Measurements on MoRh3 (P63/mmc) find a volume of 14.02 Å³/atom (diffraction). When D019 MoRh3 [P63/mmc] is calculated with r²SCAN, the volume is 14.0 Å³/atom.

When HfZr2Ti [P-6m2] is calculated with r²SCAN, the volume is 21.7 Å³/atom.

When PaRh₂B₂C [#139] is calculated with r²SCAN, the volume is 12.2 Å³/atom.

When Na3Br3(ClO2)2 [C2/m] is calculated with r²SCAN, the volume is 20.9 Å³/atom.

When SnClF (Pnma) is measured, the volume is 22.59 Å³/atom (diffraction). We ran r²SCAN+rVV10 on SnClF [Pnma] and found that its volume is 20.7 Å³/atom.

We ran r²SCAN on La₂NI₂Cl [#72] and found that its volume is 30.6 Å³/atom.

Measurements on NaNbO2 (P63/mmc) find a volume of 11.01 Å³/atom (diffraction). We ran HSE06 on NaNbO2 [P63/mmc] and found that its volume is 10.8 Å³/atom.

We ran r²SCAN+rVV10 on Ga₂Se₂S [#9] and found that its volume is 23.7 Å³/atom.

When the lanthanum vanadium manganese boride LaVMnB₆ [#44] is calculated with r²SCAN, the volume is 9.9 Å³/atom.

When the potassium chromium tin sulfide KCrSnS₄ [#6] is calculated with r²SCAN+rVV10, the volume is 24.1 Å³/atom.

When the Ag-Bi compound AgBi₂ [#140] is calculated with r²SCAN+rVV10, the volume is 26.1 Å³/atom.

We ran r²SCAN+rVV10 on BaSbTe₂F [#31] and found that its volume is 31.1 Å³/atom.

When RbNbO3 (P-1) is measured, the volume is 17.24 Å³/atom (diffraction). When RbNbO3 [P-1] is calculated with r²SCAN, the volume is 17.5 Å³/atom.

When the scandium zirconium hydride ScZrH₃ [#166] is calculated with r²SCAN, the volume is 10.6 Å³/atom.

When RaGe2Br6 [R3] is calculated with r²SCAN+rVV10, the volume is 36.2 Å³/atom.

We ran r²SCAN+rVV10 on the rubidium tantalum selenide Rb₃TaSe₄ [#62] and found that its volume is 34.8 Å³/atom.

When the nickel beryllium germanide Ni₄Be₃Ge [#229] is calculated with r²SCAN, the volume is 9.7 Å³/atom.

When Be₂VO₃F₃ [#5] is calculated with r²SCAN, the volume is 14.4 Å³/atom.

When the titanium niobium tungsten oxide TiNb₃W₂O₇ [#47] is calculated with r²SCAN, the volume is 11.5 Å³/atom.

As measured, Pb2O(CO3) (P212121) has a volume of 15.43 Å³/atom (diffraction). We ran r²SCAN+rVV10 on Pb2O(CO3) [C2/m] and found that its volume is 15.2 Å³/atom.

When the lutetium sulfide Lu₂S [#164] is calculated with PBEsol, the volume is 22.6 Å³/atom.

In experiments on Ba2BiSbO6 (Fm-3m), the volume is 15.79 Å³/atom (diffraction). When cubic Ba₂BiSbO₆ is calculated with HSE06, the volume is 15.7 Å³/atom.

We ran PBEsol on the Ti-Nb-In compound TiNb₄In [#65] and found that its volume is 17.8 Å³/atom.

When the cesium silver chloride Cs₃AgCl₂ [#123] is calculated with r²SCAN, the volume is 37.9 Å³/atom.

We ran r²SCAN on Ba₂GaAs₂I [#115] and found that its volume is 34.0 Å³/atom.

When CaPd₂B₂C [#139] is calculated with r²SCAN, the volume is 12.8 Å³/atom.

We ran r²SCAN on KNaAgPS4 [I-4] and found that its volume is 23.8 Å³/atom.

When NaCrTiS4 [Pm] is calculated with r²SCAN+rVV10, the volume is 20.1 Å³/atom.

Measurements on SbTeI (C2/m) find a volume of 34.63 Å³/atom (diffraction). We ran r²SCAN+rVV10 on SbTeI [P3m1] and found that its volume is 36.4 Å³/atom.

We ran r²SCAN+rVV10 on KMn₂AsSe [#107] and found that its volume is 23.6 Å³/atom.

When the cesium ytterbium bromide CsYbBr₃ [#221] is calculated with r²SCAN+rVV10, the volume is 36.1 Å³/atom.

When MoSi2-type Au₂Al is calculated with r²SCAN, the volume is 16.4 Å³/atom.